Simulation summary

Formula, Symmetry, System, Functional, Remark, Result, expt.
yttrium hexaboride, "Pm3̄m, cubic", "Lu_Y defect, 1 in 8", PBEsol, -, density of states N(E) averaged over approximately EF ± 0.4 eV 0.119 states/eV per atom, -
Mn2PdNi, -, "(110) film, about 8 Å thick (on the ordered crystal's own axes), with Co for the outermost Mn", PBE, -, electron work function 4.7 eV, -
In4Ga2AsP2Sb3, P1, -, LDA, -, formation enthalpy -0.2 eV atom⁻¹, -
TaSTe, "R3m, rhombohedral", "isolated sheet, 3 layers", r2SCAN, -, calculated bandgap 0.0 eV, -
Mo₉B₅P, "C2/m, monoclinic", far pair, r2SCAN, -, d_min(P–P) 3.799 angstrom, -
half-Heusler SnPdZr (110), -, 4.5 Å film, HSE06@PBE, -, CBM depth below vacuum 3.5 eV, -
In₂AuAgO₄ (112̄0), "P6̄m2, hexagonal", 6.6 Å film, PBE+D3, -, density of states N(E) averaged over approximately EF ± 0.2 eV 0.073 states/eV per atom, -
magnesium acetylide (001), "I4/mmm, tetragonal", 8.4 Å film, PBE, -, average nearest-neighbor distance ⟨dNN⟩ 1.574 angstrom; geometric slab thickness excluding atomic radii 6.915 angstrom; minimum interatomic distance 1.259 angstrom, -
fcc copper, -, -, r²SCAN+rVV10, -, mean atomic volume 11 Å³/atom, volume = 11.58 Å³/atom (diffraction)
indium(I) bromide, "Cmcm, orthorhombic", -, PET-OMAD-S (machine-learned potential), -, mean atomic volume 30 Å³/atom, volume = 32.67 Å³/atom (diffraction)
InAlGaLi₃O₆, "Cm, monoclinic", -, PBE, -, mean atomic volume 10 Å³/atom, -
PtNbSSe₃, "P3m1, trigonal", -, LDA, -, density of states N(E) averaged over approximately EF ± 0.4 eV 0.426 states/eV per atom, -
Ag2CO3, P21/m, "(001) surface, 4.9 Å film", PBEsol, -, IP 5.8 eV, -
CdI2O6, P212121, "sheet, 1 layer", LDA, -, calculated min. direct gap 3.230 eV, -
Pt₂SSe₃, "Pm, monoclinic", "isolated sheet, 2 layers", r²SCAN+D3(BJ), doubtful, CBM depth below vacuum 5.0 eV, -
Cd₂Sb₂Te₅, "P3̄m1, trigonal", "neutral Teᵢ defect, 36-atom cell, from the pure elements", LDA, doubtful: it includes the strain energy of another functional's geometry, energy of formation 1.8 eV, -